## KIrP [P4/nmm]
r²SCAN+rVV10 results
imaginary part of the interband dielectric function at 3 eV: 8.9
imaginary part of the interband dielectric function at 5 eV: 3.5

## AlBiSr2S5 [Cmc21, No. 36]
r²SCAN + spin-orbit coupling results
r2SCAN-calculated gap including spin-orbit effects: 1.91 eV

## ordered SrPd2In0.5Ga1.5 [P-4m2, No. 115]
DFT-r2SCAN results
Sr-4d N(EF) per eV per Sr atom: 0.43
Pd-4d N(EF) per eV per Pd atom: 0.25
In-5s N(EF) per eV per In atom: 0.067
In-5p N(EF) per eV per In atom: 0.63
Ga-4s N(EF) per eV per Ga atom: 0.083
Ga-4p N(EF) per eV per Ga atom: 0.57

## OsK2O2Cl4 [I4/mmm, No. 139]
r²SCAN + spin-orbit coupling results
SOC-induced valence-band spin splitting: 0.00 meV
valence-band spin-splitting coefficient α: 0.00 eV Å
magnitude of the conduction-band spin splitting: 0.00 meV
spin-splitting strength α in the conduction band: 0.00 eV Å

## UBa3Rb2S6 [C2/m, No. 12]
r²SCAN+rVV10 results
c-axis hole mass mh,c: 7.0 mₑ

## C16H17ClO4 [P-1, No. 2]
r²SCAN+rVV10 shifted to the HSE06 gap results
absorption threshold for vertical transitions at α = 1 μm⁻¹: 4.50 eV
theoretical energy difference ΔE (absorption onset minus band gap): 0.00 eV
absorption threshold for vertical transitions at α = 10 μm⁻¹: 4.59 eV
coefficient of direct absorption for 589 nm light: 0.00 per μm
ideal solar conversion efficiency of a 0.5 micron thick PV cell without phonon-assisted absorption: 0.0 %

## CuY2Ge2O8 [Cm, No. 8]
DFT-r2SCAN results
effective mass of electrons at an angle of 5° to the crystallographic a axis: 14 mₑ
me*[010]: 21 mₑ

## OsPbTl2O6 [R-3, No. 148]
DFT-r2SCAN results
remark: elastically unstable
C11: 91.6 GPa
C12: 79.8 GPa
C13: 47.3 GPa
C33: 71.4 GPa
C44: 11.8 GPa
C14: -7.2 GPa

## Co2Fe [Cmcm, No. 63]
DFT-r2SCAN results
cell volume per atom: 11.2 Å^3/atom

## Zr7Sr2O16 [R-3, No. 148]
DFT-r2SCAN results
Zr 4d PDOS per atom integrated over occupied states: 1.7
barycentre of the filled part of the Zr 4d band referenced to the valence band edge Ev: -3.04 eV
O 2p PDOS per atom integrated over occupied states: 5.0
barycentre of the filled part of the O 2p band referenced to the valence band edge Ev: -1.99 eV

## CrFeCa2O5 [Pnma, No. 62]
r²SCAN+U shifted to the HSE06 gap results
refractive index extrapolated to infinite wavelength: 2.01
electronic dielectric constant: 4.03
index of refraction n for 589 nm light: 2.07
birefringence Δn at long wavelengths: 0.079
birefringence at 589 nm: 0.104
Abbe number (νd): 22

## AlAu8Ge2 [Immm, No. 71]
DFT-r2SCAN results
electric field gradient Vzz at Al: -0.86 ×10²¹ V/m²
EFG asymmetry parameter η at the Al site: 0.85
abs(CQ) for Al: 3.04 MHz
highest zero-field quadrupole resonance frequency of the Al nuclei: 0.824 MHz
electric field gradient Vzz at Ge: -5.19 ×10²¹ V/m²
EFG asymmetry parameter η at the Ge site: 0.89

## cubic lead scandium tantalate
DFT-r2SCAN results
mean net atomic charge of Pb from Bader analysis: 1.43 e
mean net atomic charge of Sc from Bader analysis: 2.12 e
mean net atomic charge of Ta from Bader analysis: 3.01 e
mean net atomic charge of O from Bader analysis: -1.33 e

## Ag3Te2 [Ibam, No. 72]
DFT-r2SCAN results
shortest Ag–Te distance: 2.88 angstrom

## Nb2Ir9Cu [P4/mmm]
DFT-r2SCAN results
abs. cross section per particle volume (small sphere in water, 400–700 nm): 7.4 μm²/μm³
abs. cross section per particle volume (small sphere in water, 700–1350 nm): 3.3 μm²/μm³

## ThCr2Si2-type SrCo2P2 [I4/mmm]
DFT-r2SCAN results
reflectance at 450 nm: 35 %
reflectance at 550 nm: 42 %
reflectance at 633 nm: 43 %
reflectance at 650 nm: 45 %

## Al2Ga4Zn5 [C2/m, No. 12]
DFT-r2SCAN results
imaginary part of the interband dielectric function at 3 eV: 11
imaginary part of the interband dielectric function at 5 eV: 2.1

## NpNa2RbI6 [R3, No. 146]
r²SCAN+U results
ΔHf: -1.51 eV/atom

## Ga3Pd2NiSc3 [P-62m, No. 189]
DFT-r2SCAN results
electric field gradient Vzz at Ga: 3.29 ×10²¹ V/m²
EFG asymmetry parameter η at the Ga site: 0.74
abs(CQ) for Ga: 13.6 MHz
highest zero-field quadrupole resonance frequency of the Ga nuclei: 7.39 MHz

## UHI2 [R3m, No. 160]
r²SCAN+rVV10 shifted to the HSE06 gap results
refractive index extrapolated to infinite wavelength: 2.34
electronic dielectric constant: 5.47
index of refraction n for 589 nm light: 2.64
birefringence Δn at long wavelengths: 0.094
birefringence at 589 nm: 0.286
absorption threshold for vertical transitions at α = 1 μm⁻¹: 2.13 eV

## NbInTe2 [P-6m2, No. 187]
r²SCAN+rVV10 results
tellurium 5s band centre (filled states only, Fermi level at zero): -11.38 eV
Te 5p PDOS per atom integrated over occupied states: 4.1
tellurium 5p band centre (filled states only, Fermi level at zero): -3.05 eV

## CuSrSF [P4/nmm, No. 129]
DFT-r2SCAN results
electron effective mass in the ab plane: 0.34 mₑ
electron effective mass along the c axis: 0.48 mₑ

## PtMo4Nb5 [P4/mmm, No. 123]
DFT-r2SCAN results
Nb 4d PDOS per atom integrated over occupied states: 4.1
niobium 4d band centre (filled states only, Fermi level at zero): -2.40 eV
Mo 4d PDOS per atom integrated over occupied states: 5.3
molybdenum 4d band centre (filled states only, Fermi level at zero): -2.16 eV
Pt 5d PDOS per atom integrated over occupied states: 8.8
platinum 5d band centre (filled states only, Fermi level at zero): -4.34 eV

## TlRb3O2 [Pmmn, No. 59]
r²SCAN+rVV10 results
electron density-of-states effective mass: 3.4 mₑ
effective density of states in the conduction band at 300 K: 1.6e+20 per cm³
energy separation to the next conduction band: 0.00 eV
effective mass of a hole (m*h): 4.2 mₑ
effective hole mass for density of states calculations: 9.9 mₑ
effective density of states in the valence band at 300 K: 7.8e+20 per cm³

## NaCsTe [P4/nmm, No. 129]
GW (G0W0@r²SCAN) results
theoretical E_gap: 3.85 eV

## chromium diselenide [R3m, No. 160]
DFT-HSE06 results
theoretical E_gap: 0.35 eV
experimental value: CrSe2 (1H (trigonal prismatic) monolayer, P63/mmc): band gap 0.75 eV (monolayer, film, nanostructure, scanning tunneling spectroscopy)

## Cu2Mg3As3O12 [C2/c, No. 15]
DFT-r2SCAN results
dE_g/dP: 16.9 meV/GPa
theoretical slope of Eg versus the natural logarithm of volume: -1.97 eV
theoretical slope of the minimum direct gap vs. ln(V/V0): -1.99 eV
volume dependence of the magnetic moment, ∂ln m/∂ln V: 0.01
B: 116 GPa

## MnIr8 [I4/mmm]
DFT-r2SCAN results
elastic shear modulus: 210 GPa
Young's modulus: 521 GPa
Poisson ratio: 0.24
D_calc: 20.9 g/cc
B: 331 GPa
universal anisotropy index A^U: 0.22

## ReTm2C2 [Pnma, No. 62]
DFT-r2SCAN results
average interband ε₂ between 800 and 2500 nm: 17

## Cs3Ag2HgF9 [P-3m1]
DFT-r2SCAN results
ΔHf: -2.11 eV/atom

## GaMn2 [I4/mmm, No. 139]
DFT-r2SCAN results
mean net atomic charge of Mn from Bader analysis: 0.23 e
mean net atomic charge of Ga from Bader analysis: -0.46 e

## ordered K0.5Na0.5BaBO3 [C2/m, No. 12]
DFT-r2SCAN results
hole mass along an axis tilted 9° from [10−1]: 2.3 mₑ
mh* (∥ b): 3.6 mₑ
m* of holes at 21° from the normal to (001): 12 mₑ